Benchmark for Li2ZrN2 (P-3m1)

Lattice constant c: expt.: 5.461 Å (powder diffraction); 5.46 Å | calculated: DFT-PBE 5.468 Å; DFT-PBEsol 5.42 Å
Lattice constant a: expt.: 3.285 Å (powder diffraction); 3.282 Å | calculated: DFT-PBE 3.287 Å; DFT-PBEsol 3.259 Å